DFT results

compound & symmetry & system & method & atomic volume [Å^3/atom] & experimental value \\
\hline
triclinic VNIF$_3$ & No. 2 & - & rVV10 & 18.6 & - \\
Rb4SSe & P4/mmm & - & DFT-r2SCAN & 41.2 & - \\
cubic MgHfAg$_2$ & No. 225 & - & LAK & 19.5 & - \\
tetragonal ruthenium monoaluminide (RuAl) & No. 131 & - & DFT (LDA) & 13.6 & RuAl (Pm-3m): volume = 13.39 Å³/atom (diffraction) \\
tetragonal HfIr & No. 123 & - & DFT-HSE06 & 17.3 & - \\
NaLiH4O2BrI & Pm & at 8 GPa & CHGNet 0.3.0 (machine-learned potential) & 12.4 & - \\
tetragonal NaLiMgS$_2$ & No. 119 & - & DFT-r2SCAN & 20.3 & - \\
Ba3CaRu2O9 & P-3m1 & - & DFT-HSE06 & 13.6 & Ba3CaRu2O9 (P63/mmc): volume = 14.64 Å³/atom (diffraction) \\